Computed values

Within r²SCAN+rVV10, L12 Fe$_3$Pd [Pm$\bar{3}$m] is found to have a N(E) within ~0.2 eV of E$_F$ of 0.956 states/eV per atom, a spin polarisation in the vicinity of the Fermi level of -74.33 % and a largest single-site spin moment (m$_{max}$) of 2.957 μB. Se$_2$TaTe$_2$Zr [P2/m] was studied in r²SCAN+SOC, where its N(E) within ~0.2 eV of E$_F$ equals 0.476 states/eV per atom. Within DFT-PBE, HgO$_2$Zn [Cmmm] (+2.4% uniaxial strain along [100]) is found to have an a-axis length of 8.244 Å, a b-axis lattice constant of 9.234 Å, a unit cell dimension c of 3.364 Å, a mass density of 7.729 g/cm³, a mean nearest-neighbor separation of 2.066 Å and a min. Zn–1NN distance of 1.990 Å. BiCuSeTe [R3m] was studied in DFT-PBEsol, where its ΔH$_f$ equals 0.00 eV per atom. AuGa [Cmmm] was studied in DFT-r2SCAN, where its V/N equals 18.6 Å3/atom. In experiments on AuGa (Pnma), the volume is 17.14 Å³/atom (diffraction). Within DFT-PBE, NbZr2HfO8 [Amm2] is found to have a V/N of 11.3 Å3/atom. Within mBJ, CdO$_2$Sn [P2$_1$/m] is found to have a calculated direct band gap of 1.724 eV. FeGaO$_6$Sb$_2$ [R3] was studied in DFT-r2SCAN, where its magnetic moment equals 0.50 μB per atom. Within DFT-PBEsol, L12 Fe$_3$Pt is found to have a mass density of 12.11 g/cm³, a mean nearest-neighbor separation of 2.600 Å, an a-axis length of 3.678 Å and a ⟨d⟩ from the Fe site to its 12 NNs of 2.600 Å. In experiments on it, a = 3.87 Å (diffraction). GeSSeZn [P$\bar{6}$m2] (at 1.5 GPa) was studied in rev-vdW-DF2, where its directional harmonic mean hole mass ⟨1/m$_h$*⟩⁻¹ equals 0.499 m₀. Cr$_4$LiNa$_2$O$_8$ [Pmmn] was studied in PBE+U, where its ΔH$_f$ equals -2.23 eV per atom. A 2D sheet of NbS$_6$W$_2$ (-2% biaxial strain in its plane) was studied in r²SCAN+rVV10, where its electron work function equals 5.93 eV. Within mBJ, Na2Ba2H3F3 [P-4m2] (at 6 GPa) (remark: doubtful) is found to have a directional harmonic mean hole mass ⟨1/m$_h$*⟩⁻¹ of 2.551 m₀. SnGe2SiO8 [Cmm2] (+2% biaxial strain in the (001) plane) was studied in DFT-PBE, where its directional harmonic mean hole mass ⟨1/m$_h$*⟩⁻¹ equals 1.479 m₀, its ΔE vs. the undeformed cell equals 6.991 meV per atom and its average in-plane normal stress (+ tensile, − compressive) equals 5.732 GPa. FO$_2$RbS [P2$_1$/m] (+1% biaxial strain in the (001) plane) was studied in PBEsol+D3 (remark: doubtful), where its conduction-band effective mass equals 1.97 m₀. Within DFT-r2SCAN, WTi3Si4 [Pmm2] (at 8 GPa) is found to have a N(E) within ~0.2 eV of E$_F$ of 0.415 states/eV per atom. ScInGaN3 [C2/m] was studied in DFT-PBE, where its ΔH$_f$ equals -0.45 eV per atom. Within DFT (LDA), a 2D sheet of Ga$_2$SSe (-1% biaxial strain in its plane) (remark: doubtful) is found to have a valence band maximum below the vacuum level of 6.22 eV. Within DFT-PBE, PbSn [R-3m] is found to have an a-axis length of 3.473 Å, a unit cell dimension c of 17.29 Å, a mass density of 8.986 g/cm³, a mean nearest-neighbor separation of 3.473 Å, a min. Sn–1NN distance of 3.473 Å and a maximum distance from Sn to its first-shell neighbors of 3.511 Å. Within DFT-PBE, In$_2$Ni [P$\bar{3}$m1] is found to have a V/N of 20.1 Å3/atom. Mo [P6$_3$/mmc] was studied in PW91, where its N(E) within ~0.2 eV of E$_F$ equals 1.337 states/eV per atom. MgS$_5$Zn$_4$ [R3m] (+1.5% biaxial strain in the (0001) plane) was studied in DFT-PBE, where its a-axis length equals 3.940 Å, its unit cell dimension c equals 47.27 Å, its mass density equals 3.498 g/cm³, its mean nearest-neighbor separation equals 2.373 Å, its min. Mg–1NN distance equals 2.428 Å and its maximum distance from Mg to its first-shell neighbors equals 2.470 Å. Within DFT-PBE, cubic SrTiO3 [Pm-3m] (remark: without LO-TO splitting) is found to have a maximum zone-center phonon frequency (no LO-TO splitting) of 511 cm-1. As measured, it has a highest zone-centre phonon of 546.1 cm⁻¹ (cubic perovskite, single crystal, 300 K, FTIR reflectivity). IrO$_8$Ru$_3$ [C2/m] (+0.75% biaxial strain in the (001) plane) was studied in MACE-MPA-0 (machine-learned potential), where its ΔE vs. the undeformed cell equals 0.957 meV per atom and its average in-plane normal stress (+ tensile, − compressive) equals 1.871 GPa. Within PET-OMAD-S (machine-learned potential), B1 PbSe (+2% biaxial strain in the (111) plane) is found to have a wavenumber of the lowest-lying optical phonon at the Brillouin zone centre (negative if imaginary) of 36.86 cm-1. Within DFT-HSE06, tetragonal Nd2FeScO6 [#123] (in the unit cell of La2FeScO6) is found to have a calculated bandgap of 0.00 eV. Within PET-OMat-S (machine-learned potential), a 2D sheet of PtS$_2$ (remark: without LO-TO splitting) is found to have a maximum zone-center phonon frequency (no LO-TO splitting) of 326 cm-1. Within MACE-MPA-0+D3(BJ) (machine-learned potential), HfMg$_4$S$_8$Ti [P222$_1$] is found to have a Voigt–Reuss–Hill shear modulus of 16.88 GPa, a VRH Young's modulus of 46.88 GPa, a Poisson's ratio from the Hill-averaged bulk and shear moduli of 0.389, an aggregate compressional wave velocity V$_P$ of 5.229 km/s, an isotropic aggregate V$_S$ of 2.232 km/s and a Θ$_D$ (elastic) of 275.3 K. Within PET-MAD-S 1.6 (machine-learned potential), SnGeSi14 [P-42m] is found to have a wavenumber of the lowest-lying optical phonon at the Brillouin zone centre (negative if imaginary) of 90.30 cm-1. Cd2ZnTe3 [Cmc21] was studied in PBE0@PBE, where its calculated bandgap equals 2.32 eV. LaLuO$_3$ [P3m1] (-2% biaxial strain in the (0001) plane) was studied in DFT-r2SCAN, where its calculated direct band gap equals 4.842 eV. Measurements on unstrained LaLuO3 (perovskite, Pnma) find an optical gap of 5.6 eV. α-O$_3$W [P4/ncc] was studied in DFT-PBE, where its calculated direct band gap equals 1.031 eV. Measurements on O3W (P21/c) find a smallest direct gap of 3.5 eV (direct optical gap, photoelectrochemical).